Computed values

formula & space group & observed & theory & result \\
\hline
Aurivillius-phase SrBi2Nb2O9 & #36 & a = 25, b = 5.506, c = 5.506 Å (diffraction, on the paper's own axes) & LAK & lattice constant a 25.197 Å; unit cell dimension b 5.637 Å; c-axis length 5.694 Å \\
cubic BaF2 & Fm-3m & a = 6.18 Å (CaF2 type (C1)) & BLYP & lattice constant a 6.317 Å \\
alpha-Al2O3 & R-3c & a = 4.759, c = 12.91 Å & optB86b-vdW & lattice constant a 4.791 Å; c-axis length 13.057 Å \\
InBr3 & C2/m & a = 6.646, b = 11.641, c = 6.633 Å (diffraction, on the paper's own axes) & r2SCANh & lattice constant a 6.804 Å; unit cell dimension b 11.772 Å; c-axis length 6.939 Å; angle β between lattice vectors a and c 107.87 deg \\
wurtzite CuH & - & a = 2.89, c = 4.61 Å (wurtzite, X-ray and neutron diffraction) & LAK & lattice constant a 2.890 Å; c-axis length 4.648 Å \\
brownmillerite-type Sr2Co2O5 & #46 & a = 5.47, b = 5.574, c = 15.745 Å (brownmillerite, on the paper's own axes) & revPBE & lattice constant a 16.471 Å; unit cell dimension b 5.515 Å; c-axis length 5.431 Å \\
orthorhombic BeSiN2 & Pna21 & a = 2.869, c = 4.668 Å (mean value; basic cell, superstructure ignored, on the paper's own axes) & revTPSS & lattice constant a 4.985 Å; unit cell dimension b 5.758 Å; c-axis length 4.688 Å \\
potassium vanadium oxide (KV4O10) & #63 & a = 3.678, b = 11.612, c = 18.633 Å (diffraction, on the paper's own axes) & r2SCAN0 & lattice constant a 3.606 Å; unit cell dimension b 11.507 Å; c-axis length 18.817 Å \\
Sc-Ag compound ScAg2 & #139 & a = 3.519, c = 8.992 Å (MoSi2 type) & r2SCAN+D4 & lattice constant a 3.519 Å; c-axis length 8.882 Å \\
orthorhombic InVO4 & - & a = 5.733, b = 8.501, c = 6.559 Å (powder XRD, on the paper's own axes) & vdW-DF2 & lattice constant a 5.881 Å; unit cell dimension b 8.762 Å; c-axis length 6.825 Å \\
Al2SiO4(OH)2 & #62 & - & B3LYP & lattice constant a 9.002 Å; unit cell dimension b 8.613 Å; c-axis length 4.703 Å \\
chalcopyrite ZnSnAs2 & - & a = 5.851, c = 11.704 Å (chalcopyrite, 298 K) & HSE06+D3 & lattice constant a 5.799 Å; c-axis length 11.621 Å \\
cubic Ba2YTaO6 & - & a = 8.423 Å (powder, X-ray diffraction) & PBE0 & lattice constant a 8.442 Å \\
sodium tungsten oxide (Na2WO4) & #227 & a = 9.13 Å (298 K, time-of-flight neutron powder diffraction) & LAK & lattice constant a 9.055 Å \\
half-Heusler DyNiSb & - & a = 6.308 Å (diffraction) & PBE0 & lattice constant a 6.303 Å \\
alpha-Na2B4O7 & #2 & - & r2SCAN0 & lattice constant a 6.483 Å; unit cell dimension b 8.580 Å; c-axis length 10.401 Å; lattice angle α 93.14 deg; angle β between lattice vectors a and c 94.79 deg; lattice angle γ 90.56 deg \\